Computed values

r2SCAN gives orthorhombic WRh5 (Cmmm) a bulk modulus K of 290 GPa. r2SCAN predicts that hexagonal Tm2AlC (P63/mmc) has a bulk modulus K of 78 GPa. r2SCAN predicts that Ta5W2 (R-3m) has a bulk modulus K of 230 GPa. r2SCAN predicts that orthorhombic BaMg2O3 (Immm) has a bulk modulus K of 117 GPa. PBEsol gives cubic La2Ir2O7 (Fd-3m) a bulk modulus K of 202 GPa. r²SCAN+rVV10 gives tetragonal PbAc4Se3 (I4/mmm) a bulk modulus K of 61 GPa. r2SCAN gives hexagonal MgZr5Al3 (P63/mcm) a bulk modulus K of 101 GPa. r²SCAN+rVV10 predicts that tetragonal Hg2GeTe4 (I-4) has a bulk modulus K of 33 GPa. r2SCAN predicts that orthorhombic ordered ScSe0.75S0.25 (Cmmm) has a bulk modulus K of 91 GPa. r²SCAN+rVV10 predicts that La5PTe4 (I4/mmm) has a bulk modulus K of 62 GPa. r2SCAN predicts that tetragonal CePt3B (P4mm) has a bulk modulus K of 177 GPa. In experiments on it, the bulk modulus is 155 GPa (synchrotron powder XRD in a diamond anvil cell with He). r2SCAN predicts that orthorhombic Ca3Au (Pnma) has a bulk modulus K of 27 GPa. r2SCAN predicts that cubic PtAsS (P213) has a bulk modulus K of 132 GPa. r²SCAN+U gives monoclinic HfV2O6 (C2/m) a bulk modulus K of 77 GPa. r2SCAN predicts that tetragonal SrZnAsF (P4/nmm) has a bulk modulus K of 60 GPa. r²SCAN+rVV10 predicts that orthorhombic TlPb2Se3 (Immm) has a bulk modulus K of 50 GPa. r²SCAN+rVV10 predicts that K2S3 (Cmc21) has a bulk modulus K of 22 GPa.